DFT results

Calculations on Al1 Bi2 Ga2 Sb5 (R3m) with LAK yield a computed band gap of 0.00 eV. Calculations on Al2 Fe1 Ir2 Pd1 Ti2 (P-4m2) ((001) plane strained biaxially by -2%) with MN15-L yield a computed band gap of 0.00 eV. With HSE06 hybrid DFT, we obtain for t-zirconia a computed band gap of 5.71 eV. Measurements on ZrO2 (P42/nmc) find a band gap of 5.8 eV (tetragonal). With SCAN, we obtain for Na1 S2 Sc1 (P-3m1) a computed band gap of 2.08 eV. With SCAN+rVV10, we obtain for ordered BeGeP1.5Sb0.5 (C2) a computed band gap of 0.55 eV. With r2SCAN meta-GGA, we obtain for 3R-copper indium oxide (shear strain of +3.6% between the [11-20] and [1-100] directions) a computed band gap of 0.66 eV. With HSE06 hybrid DFT, we obtain for I5 K1 Li3 Tl1 (Cm) a computed band gap of 4.45 eV. Calculations on TiSi2C3 (P63mc) (+3% uniaxial strain along [0001]) with ωB97X yield a computed band gap of 6.03 eV. Calculations on zinc blende gallium arsenide (F-43m) with WC yield a computed band gap of 0.40 eV. In experiments on it, the band gap is 1.43 eV (sphalerite, at Γ). With HSE06 hybrid DFT, we obtain for Al3 Ga4 P3 Sb4 (R3m) a computed band gap of 0.19 eV. With HSE06 hybrid DFT, we obtain for chalcopyrite zinc tin nitride (under 5 GPa) a computed band gap of 1.33 eV. With HSE12, we obtain for Pd6FeCoAg4 (I4/mmm) (remark: not the ground state) a computed band gap of 0.00 eV. Calculations on Pt1 S6 Ti1 Zr1 (P3m1) with DFT (PBEsol) (remark: doubtful: the gap is so narrow that the bands may be crossed or inverted) yield a computed band gap of 0.13 eV. With HSE06+D3(BJ), we obtain for Hf3 S4 Te2 (C2/m) ((100) plane strained biaxially by +2%) a computed band gap of 0.00 eV. With DFT (PBEsol), we obtain for Sr2AgGa (Fm-3m) a computed band gap of 0.00 eV. With PBEsol+U, we obtain for B1 La1 Pt1 Rh2 (P4/mmm) a computed band gap of 0.00 eV. Calculations on As1 Na3 Sb2 Sr3 (P-62m) (under 6 GPa) with WC yield a computed band gap of 0.99 eV. Calculations on ordered Sn0.5Ge0.5O2 (I-4m2) ((001) plane strained biaxially by +2%) with r²SCAN0 yield a computed band gap of 4.20 eV. Calculations on Al4 B1 P5 (R3m) (at the lattice parameters of Al4BAs5) with HSE06 hybrid DFT yield a computed band gap of 1.51 eV. Calculations on YInO3 (Pnma) (at 6 GPa) with HSE06 hybrid DFT yield a computed band gap of 4.56 eV. Experiment gives YInO3 (P63cm) at ambient pressure a band gap of 3.8 eV (powder, diffuse reflectance edge). Calculations on 1T-titanium ditelluride (+1.5% [1-100] uniaxial strain, lateral dimensions fixed) with HSE06+D3(BJ) yield a computed band gap of 0.00 eV. In the lab, unstrained TiTe2 (P-3m1) shows a band gap of 0 eV (metallic, no gap). With HSE06 hybrid DFT, we obtain for C5 Nb1 Si3 Ta1 (P3m1) (under 6 GPa) a computed band gap of 0.00 eV. Calculations on In4 Rh3 (Cmmm) with TPSS yield a computed band gap of 0.00 eV. Calculations on La2Pd2O5 (P42/m) with DFT (PBEsol) yield a computed band gap of 1.22 eV.